PBE run on InAuO in Cmme, at 3 GPa finished: unit-cell edge length a = 6.275 Å, lattice parameter b = 8.553 Å, c-axis lattice parameter = 4.459 Å, ρ_calc = 9.097 g/cm^3, mean distance to the closest neighbouring atom = 2.132 Å, smallest first-neighbour distance of indium = 2.337 Å
PBE run on rhombohedral KNbO₃ in R3m, rhombohedral, under biaxial strain of -0.8% in the (0001) plane finished: strain-induced change in total energy = 1.557 meV/atom, average of the two in-plane principal stresses (tension taken as positive) = -2.077 GPa
PBEsol run on YAlO₃ in Imma, orthorhombic, under biaxial strain of -1% in the (001) plane finished: mh* (harmonic average over directions) = 0.968 m0, strain-induced change in total energy = 2.549 meV/atom, average of the two in-plane principal stresses (tension taken as positive) = -3.949 GPa
r2SCAN+D3(BJ) run on Sn₂S₂SeTe in P3m1, trigonal, under biaxial strain of +1.5% in the (0001) plane finished: DOS within ~0.2 eV of EF = 0.210 states/eV per atom
r2SCAN run on Ti₉Nb in P-6m2, hexagonal, under an applied pressure of 5 GPa finished: unit-cell edge length a = 2.890 Å, c-axis lattice parameter = 23.18 Å, ρ_calc = 5.188 g/cm^3, mean distance to the closest neighbouring atom = 2.832 Å, smallest first-neighbour distance of niobium = 2.890 Å, first-shell Nb bond distance (max.) = 2.940 Å
WC run on LiBeAs in P4/nmm, +2% uniaxial strain along [100], other dimensions held finished: calculated Eg^dir = 1.291 eV
PBE run on YCo6Ni6B6 in R-3m finished: largest on-site spin moment = 0.130 μ_B
PET-OMat-S (machine-learned potential) run on Ag₃Pt in Pm-3m, cubic, keeping the Ag₃In lattice finished: aggregate compressional wave velocity VP = 2.770 km/s, transverse acoustic velocity vT in polycrystalline form = 1.352 km/s, Debye temperature from elastic constants = 169.5 K
PBE run on ScTaMn₄ in P-6m2, hexagonal (remark: doubtful: it includes the strain energy of another functional's geometry) finished: E_form = -0.19 eV/atom
Stillinger-Weber (force field) run on Hg₅S₃Se₂ in R3m, rhombohedral finished: lowest zone-center optical phonon frequency (negative if imaginary) = 28.76 cm^-1
PET-OMAD-S (machine-learned potential) run on Zr₃TiSi₄ in Pm, monoclinic finished: mean atomic volume = 16.6 Å³ per atom
PBEsol run on SrZnF₄ in Cmc2₁, orthorhombic finished: bulk modulus B = 71 GPa
PBEsol run on HfGeSi2O8 in C2 (remark: doubtful) finished: mean atomic volume = 16.8 Å³ per atom
r2SCAN+rVV10 run on Ti₂SSe₃ in P3m1, trigonal finished: mean atomic volume = 21.7 Å³ per atom
PBEsol+D3(BJ) run on Mg₃Sb₂ in P-3m1, trigonal finished: mean atomic volume = 25.0 Å³ per atom; vs experiment: volume 26.18 Å³/atom (diffraction)
PBE run on YGe₂ in P6/mmm, hexagonal finished: DOS within ~0.2 eV of EF = 0.460 states/eV per atom, average band velocity magnitude at EF = 7.061 10⁵ m/s